Computed values

Compound, Space group, System, Functional, Remark, Static dielectric constant, measured
hexagonal BaBr₂, -, -3% uniaxial strain along [1-100], DFT-PBEsol, -, 11.9, -
ZrPd₂O₆, "P3̄1m, No. 162", -1% uniaxial strain along [1-100], DFT-PBEsol, doubtful, 23.0, -
tetragonal zircon BiVO₄, "I4₁/amd, No. 141", +0.8% biaxial strain in the (001) plane, DFT (r2SCAN), -, 66.8, "unstrained BiVO4 (C2/c): static permittivity 68 (ceramic, microwave frequency)"
RaHfO₃, "Pm3̄m, No. 221", -, r2SCAN+D3(BJ)-ATM, -, 33.7, -
ScZnRhO₄, "Imma, No. 74", -, r2SCAN+D3(BJ), doubtful, 13.1, -
Sr₂LuPO₆, "Fm3̄m, No. 225", started as Fm-3m, DFT-PBEsol, -, 20.8, -
RaAs2O6, P-31m, -, DFT-PBEsol, -, 10.9, -
Ba₂CaO₃, "C2/c, No. 15", +3.6% shear strain between [001] and [010], r2SCAN+D4, -, 22.9, -
SrNiH₆, "R3̄m, No. 166", -, AM05, -, 14.8, -
SrCdOTe, "P6₃mc, No. 186", on the lattice of SrZnOTe, r2SCAN+D3(BJ)-ATM, -, 9.9, -
Y₂SiMoO₈, "I4̄, No. 82", +1.2% biaxial strain in the (001) plane, r2SCAN+D3(BJ)-ATM, -, 15.6, -
In₂AlP₂As, "Cm, No. 8", -, DFT-PBEsol, doubtful, 13.6, -
Cs₂LiAlCl₆, "Fm3̄m, No. 225", -, DFT-PBEsol, -, 16.2, -
3R-CuAlO₂, -, -, r2SCAN+D4, -, 9.0, "static permittivity 5.5 (single crystal, along c, polarized infrared reflectance)"
Ba2InO3F, P4/nmm, -1% biaxial strain in the (001) plane, DFT-PBEsol, -, 23.2, -
AgZn₃InS₅, "P1, No. 1", at 1 GPa, DFT (r2SCAN), -, 8.7, -
BaZrO₃, "I4/mcm, No. 140", +3% shear strain between [110] and [001], r2SCAN+D3(BJ)-ATM, -, 48.6, "unstrained BaZrO3 (perovskite, Pm-3m): static permittivity 43 (298 K)"
CsK₃Au₂Sb₂, "Pm, No. 6", -, DFT (r2SCAN), doubtful, 12.2, -
GaPSSe3, P1, -, DFT-PBEsol, -, 10.7, -
Cs₄SiGeS₆, "Cm, No. 8", -, DFT-PBEsol, -, 8.4, -
Na7BiO6, R3, -, DFT (r2SCAN), -, 8.6, -
MgAl₂Se₄, "I4̄2m, No. 121", -1.5% biaxial strain in the (001) plane, DFT-PBEsol, -, 8.3, -
NaLuAs₂O₇, "C2, No. 5", on the lattice of NaScAs2O7, DFT (r2SCAN), -, 9.6, -
TeS₂, "P4₁2₁2, No. 92", -, DFT-PBEsol, doubtful, 50.7, -